Computed values

## MgBe2BP3O12 (C2)
HSE06 results
atomic volume: 11.3 A^3/atom

## Cu2ReTi2 (I4/mmm)
r2SCAN results
atomic volume: 13.9 A^3/atom

## OsScSr2O6 (Fm-3m)
r2SCAN results
atomic volume: 12.8 A^3/atom

## PdScLiSi2 (I-4m2), treated as non-magnetic
r2SCAN results
atomic volume: 15.4 A^3/atom

## WF3 (R32)
r²SCAN+U results
atomic volume: 14.7 A^3/atom

## NiZn3S4 (R3m)
r2SCAN results
atomic volume: 18.8 A^3/atom

## AuGdLa (Pnma)
r2SCAN results
atomic volume: 28.8 A^3/atom

## NiFeO5P (Pnma)
r2SCAN results
atomic volume: 10.7 A^3/atom
experiment: volume = 10.75 Å³/atom (diffraction)

## hexagonal NiSe (P63/mmc)
r²SCAN+rVV10 results
atomic volume: 15.9 A^3/atom
experiment: volume = 15.55 Å³/atom (diffraction)

## (Se2S6)(I2) (C2/c)
r²SCAN+rVV10 results
atomic volume: 31.4 A^3/atom

## TiMgBaO4 (Cc)
PBE results
atomic volume: 17.0 A^3/atom

## ThCu2Ba2S5 (C2/m)
r2SCAN results
atomic volume: 24.0 A^3/atom
experiment: volume = 23.49 Å³/atom (100 K, diffraction)

## CrOF (Pca21)
r²SCAN+U results
atomic volume: 10.4 A^3/atom

## Mo2UB6 (Immm), treated as non-magnetic
r2SCAN results
atomic volume: 10.1 A^3/atom

## LaAu2Ge2 (I4/mmm), no spin
r2SCAN results
atomic volume: 20.9 A^3/atom

## NaBiSeS (Cc)
HSE06+D3 results
atomic volume: 23.8 A^3/atom